Simulation summary

PET-OMat-S (machine-learned potential) run on BiInN2 [R-3m] finished: G_VRH = 58.31 GPa, aggregate Young's modulus Y (VRH) = 155.1 GPa, C11 = 228.6 GPa, C12 = 104.9 GPa, C13 = 115.2 GPa, C33 = 246.9 GPa
DFT-PBEsol run on NaCl-type CdS finished: G_VRH = 38.32 GPa, aggregate Young's modulus Y (VRH) = 99.93 GPa, C11 = 144.8 GPa, C12 = 55.00 GPa, C44 = 34.47 GPa, Poisson's ratio (Voigt–Reuss–Hill average) = 0.304 [experiment: CdS (P63mc): Young's modulus = 45 GPa; CdS (hexagonal, P63mc): shear modulus = 15 GPa (polycrystal, 293 K), Poisson's ratio = 0.38 (polycrystal, 293 K)]
DFT-PBEsol run on NaBiO3 [R3c] finished: G_VRH = 57.57 GPa, aggregate Young's modulus Y (VRH) = 144.8 GPa, C11 = 181.0 GPa, C12 = 61.02 GPa, C13 = 67.67 GPa
PET-OMat-S (machine-learned potential) run on MnFe7 [P2/m] finished: G_VRH = 82.80 GPa, aggregate Young's modulus Y (VRH) = 210.1 GPa
DFT (LDA) run on cubic BaTiO3 [Pm-3m] finished: G_VRH = 124.7 GPa, aggregate Young's modulus Y (VRH) = 308.0 GPa, C11 = 344.2 GPa, C12 = 118.6 GPa, C44 = 133.3 GPa [experiment: Young's modulus = 120 GPa (cubic, ceramic, above Tc), C11 = 214 GPa (cubic), C12 = 140 GPa (cubic), C44 = 119 GPa (cubic); BaTiO3 (tetragonal, P4mm): shear modulus = 67 GPa (polycrystal, 293 K, isotropic average from single-crystal data)]
PET-OMat-S (machine-learned potential) run on Fe [Fm-3m] finished: G_VRH = 99.80 GPa, aggregate Young's modulus Y (VRH) = 228.9 GPa, C11 = 167.9 GPa, C12 = 78.12 GPa, C44 = 169.0 GPa, Poisson's ratio (Voigt–Reuss–Hill average) = 0.147 [experiment: Fe (Im-3m): shear modulus = 81.6 GPa (293 K); Fe (bcc, Im-3m): Young's modulus = 200 GPa (average); Fe (α, bcc, Im-3m): Poisson's ratio = 0.29]
PET-OMAD-S (machine-learned potential) run on Ga5AlN6 [Cm] finished: G_VRH = 103.3 GPa, aggregate Young's modulus Y (VRH) = 261.3 GPa, Poisson's ratio (Voigt–Reuss–Hill average) = 0.265, HV (empirical estimate) = 15.60 GPa, polycrystalline longitudinal sound velocity = 7.548 km/s, polycrystalline transverse sound velocity = 4.271 km/s
MACE-MPA-0 (machine-learned potential) run on CuAl2O4 [Fd-3m], on the lattice of CuGa2O4 finished: G_VRH = 60.48 GPa, aggregate Young's modulus Y (VRH) = 152.7 GPa, C11 = 164.9 GPa, C12 = 78.26 GPa, C44 = 75.61 GPa, Poisson's ratio (Voigt–Reuss–Hill average) = 0.263
DFT-PBEsol run on antifluorite Mg2Ge [Fm-3m], on the lattice of Mg2Si finished: G_VRH = 44.77 GPa, aggregate Young's modulus Y (VRH) = 106.5 GPa, C11 = 118.2 GPa, C12 = 26.75 GPa, C44 = 44.16 GPa, Poisson's ratio (Voigt–Reuss–Hill average) = 0.190 [experiment: unstrained Mg2Ge (Fm-3m): shear modulus = 46.9 GPa (single crystal, isotropic average of measured single-crystal elastic constants), C11 = 117.9 GPa, C12 = 23 GPa, C44 = 46.5 GPa]
MACE-MPA-0 (machine-learned potential) run on BaCa2Bi2 [Cmc2_1] finished: G_VRH = 15.70 GPa, aggregate Young's modulus Y (VRH) = 39.68 GPa
MACE-MPA-0 (machine-learned potential) run on rutile MgF2 [P42/mnm], on the lattice of FeF2 finished: G_VRH = 36.54 GPa, aggregate Young's modulus Y (VRH) = 88.23 GPa, C11 = 83.73 GPa, C12 = 36.39 GPa, C13 = 26.70 GPa, C33 = 105.5 GPa [experiment: unstrained MgF2 (P42/mnm): Young's modulus = 114 GPa (polycrystal, hot-pressed), C11 = 138 GPa (single crystal), C33 = 204.9 GPa (single crystal, 300 K); unstrained MgF2 (sellaite, P42/mnm): C12 = 89.5 GPa (single crystal), C13 = 62.9 GPa (single crystal); unstrained MgF2 (tetragonal, P42/mnm): shear modulus = 54.66 GPa]
CHGNet 0.3.0 (machine-learned potential) run on cubic CaSnO3 finished: G_VRH = 70.51 GPa, aggregate Young's modulus Y (VRH) = 187.7 GPa, C11 = 328.2 GPa, C12 = 114.1 GPa, C44 = 53.00 GPa, Poisson's ratio (Voigt–Reuss–Hill average) = 0.331 [experiment: CaSnO3 (Pnma): shear modulus = 88 GPa (powder, ultrasonic interferometry)]
PET-OMAD-S (machine-learned potential) run on Ca6As2Cl3Br3 [P4mm] finished: G_VRH = 25.45 GPa, aggregate Young's modulus Y (VRH) = 62.74 GPa, total-energy difference E − E(ordered P-4m2) = 0.215 meV atom⁻¹
DFT-PBEsol run on ZrSnO4 [Cmmm] finished: G_VRH = 91.02 GPa, aggregate Young's modulus Y (VRH) = 237.0 GPa
MACE-MPA-0 (machine-learned potential) run on In2GaAl4P7 [Imm2] finished: G_VRH = 40.55 GPa, aggregate Young's modulus Y (VRH) = 105.2 GPa
PET-OMat-S (machine-learned potential) run on HfZrPdAl [F-43m] finished: G_VRH = 3.18 GPa, aggregate Young's modulus Y (VRH) = 9.46 GPa, C11 = 112.0 GPa, C12 = 107.9 GPa, C44 = 4.31 GPa, Poisson's ratio (Voigt–Reuss–Hill average) = 0.486
PET-OMAD-S (machine-learned potential) run on Pb2CGe [R3m] finished: G_VRH = 18.30 GPa, aggregate Young's modulus Y (VRH) = 48.99 GPa, C11 = 70.65 GPa, C12 = 37.01 GPa, C13 = 38.30 GPa, C33 = 90.01 GPa
DFT-PBEsol run on ScGaO3 [R32] finished: G_VRH = 83.24 GPa, aggregate Young's modulus Y (VRH) = 219.3 GPa, C11 = 337.8 GPa, C12 = 161.7 GPa, C13 = 131.7 GPa
SevenNet-l3i5+D3(BJ) (machine-learned potential) run on Cd3BeSe2Te2 [P3m1] finished: G_VRH = 12.93 GPa, aggregate Young's modulus Y (VRH) = 35.55 GPa, C11 = 61.90 GPa, C12 = 39.75 GPa, C13 = 34.46 GPa, C33 = 88.40 GPa
PET-MAD-S 1.6 (machine-learned potential) run on ordered WGe0.5Si0.5 [P-6m2] finished: G_VRH = 142.3 GPa, aggregate Young's modulus Y (VRH) = 350.6 GPa, C11 = 323.6 GPa, C12 = 131.2 GPa, C13 = 152.7 GPa, C33 = 478.4 GPa
CHGNet 0.3.0 (machine-learned potential) run on Ca2ScVO6 [P2_1/c] finished: G_VRH = 58.03 GPa, aggregate Young's modulus Y (VRH) = 152.6 GPa, Poisson's ratio (Voigt–Reuss–Hill average) = 0.315, polycrystalline longitudinal sound velocity = 7.534 km/s, polycrystalline transverse sound velocity = 3.913 km/s, Debye characteristic temperature from elastic data = 570.8 K
SevenNet-0 (machine-learned potential) run on Ag2NiSn [Pm] finished: G_VRH = 10.17 GPa, aggregate Young's modulus Y (VRH) = 29.22 GPa
DFT-PBEsol run on In2AlN3 [Immm], on the lattice of Sc2AlN3 finished: G_VRH = 157.1 GPa, aggregate Young's modulus Y (VRH) = 398.7 GPa
PET-OMAD-S (machine-learned potential) run on AlB5P6 [Cm] finished: G_VRH = 102.9 GPa, aggregate Young's modulus Y (VRH) = 248.6 GPa